DFT results

At the hybrid DFT (HSE06) level, Ge on the B site (GeB) (site 2 of 3) in AlB5N6 [C2] (1-in-20 replacement) (remark: doubtful: the cell isn't fully relaxed) shows a theoretical widest gap near the Fermi level of 4.175 eV and a theoretical gap between filled and empty levels of 0.000 eV.
At the hybrid DFT (HSE06) level, Ba2CaB2Se2S4 [P-1] shows a volume of 25.5 Å³/atom.
At the DFT (r2SCAN) level, Sn on the I site (SnI) (site 2 of 2) in a sheet of LiInI4O12 (1-in-8 replacement) shows a lattice constant a of 4.794 Å, a lattice constant b of 6.328 Å, a height between the outermost atoms of 7.272 Å, a mean distance from the doped site to its 3 nearest neighbours of 1.986 Å and a change in area per atom of -3.828 %.
According to hybrid DFT (HSE06), the (11-20) surface of Ca2BiS [R-3m] (6.0 Å film) (remark: doubtful) has a density of states within about 0.2 eV of the Fermi level of 0.308 states/eV per atom.
At the DFT-PBEsol level, Ag2Zn2InGaS6 [P1] (remark: doubtful: it relaxed to a cell whose proportions differ from the given one's by over 8%) shows a median energy of the optical transitions of 5.057 eV and an energy of mixing from AgZnGaS3 and AgZnInS3 in the Cm structure of 1.511 meV/atom.
At the DFT-PBEsol level, a (110)-oriented film of Au3In3Sn2 (approximately 10 Å in thickness, {110}-oriented in the parent tetragonal frame, silver in place of the outermost indium) shows a mean distance to the nearest neighbour of 2.777 Å, a height between the outermost atoms of 8.994 Å and a distance from a replaced site to the nearest atom of the rest of the film of 2.742 Å.
According to AM05, Sb on the Bi site (SbBi) (site 1 of 2) in MnBi2GeS6 [R3] (1-in-6 replacement) (remark: not the ground state) has a net spin moment of the cell of 15 μB and a largest spin moment on one atom of 4.187 μB.
According to DSH, a neutral Se-on-Au antisite in KNaAu2Se2 [Amm2] (24-atom cell) has a theoretical gap between filled and empty levels of 0.000 eV.
At the BEEF-vdW level, Bi on the Hf site (BiHf) in HfTaSe2Te2 [P2/m] (1-in-4 replacement) shows a density of states within about 0.4 eV of the Fermi level of 0.419 states/eV per atom.
At the DFT (r2SCAN) level, In4AlP3Sb2 [I-4m2] shows a mean electron effective mass of 0.06 m_e.
At the optPBE-vdW level, CsRbSb2S4(100) surface [C2] (7.9-Å-thick slab) shows an ionization energy of 4.21 eV.
According to DD-RSH-CAM, Mo on the Te site (MoTe) (site 3 of 5) in In7Te10 [R32] (1-in-20 replacement) has a theoretical widest gap near the Fermi level of 1.380 eV, a theoretical gap between filled and empty levels of 1.380 eV, a net spin moment of the cell of 4 μB and a largest spin moment on one atom of 3.576 μB.
At the DFT (r2SCAN) level, Ta5Sb4(001) surface [I4/m] (5.3-Å-thick slab) shows a work function of 4.51 eV.
According to optPBE-vdW, perovskite LaTiO3 [Pnma] has a density of states within about 0.4 eV of the Fermi level of 0.506 states/eV per atom.
According to N12-SX, Gd2GeO5 [P21/c] has a theoretical widest gap near the Fermi level of 5.444 eV, a theoretical gap between filled and empty levels of 5.444 eV and a largest spin moment on one atom of 6.836 μB.
According to hybrid DFT (HSE06), Co6Zn2CdSi3 [Cmmm] has a transverse speed of sound in a polycrystal of 3.490 km/s and an elastic Debye temperature of 514.6 K.
According to DFT-PBEsol, WB4(10-10) surface [P63/mmc] (7.6-Å-thick slab) has a work function of 5.37 eV.
When undoped Sr3Ti2O7 (I4/mmm) is measured, the band gap is 3.44 eV (powder, 295 K, diffuse reflectance). According to hybrid DFT (HSE06), W on the Sr site (WSr) (12-fold site) in Ruddlesden–Popper Sr3Ti2O7 [I4/mmm] (1-in-12 replacement) (remark: doubtful: the moment doesn't fit the electron count, so bands are partly filled on this k-mesh) has a theoretical widest gap near the Fermi level of 2.206 eV, a theoretical gap between filled and empty levels of 0.000 eV, a net spin moment of the cell of 3 μB and a largest spin moment on one atom of 1.650 μB.
According to SOGGA, Al2GeSe(110) surface [I-42d] (10.1-Å-thick slab) has a theoretical band gap of 0.49 eV.
According to AM05, Mg2Cd3S3Se2 [Imm2] has a volume of 25.7 Å³/atom.
According to hybrid DFT (HSE06), N on the O site (NO) in Fr2WOCl5 [I4mm] (1-in-4 replacement) has a density of states within about 0.4 eV of the Fermi level of 0.250 states/eV per atom.
At the optB88-vdW level, V substituting for Ge in GeO2 [I4/m] (25% V) shows a net spin moment of the cell of 1 μB and a largest spin moment on one atom of 0.936 μB.
According to DFT-PBEsol, BaCa2Al [P21/m] has a volume of 38.0 Å³/atom.
According to hybrid DFT (HSE06), neutral Co on the Ti site (CoTi) in TiCoAl2 [P4/mmm] (relative to the pure elements, supercell of 32 atoms) (remark: doubtful: it includes the strain energy of another functional's geometry) has a formation energy of -1.80 eV.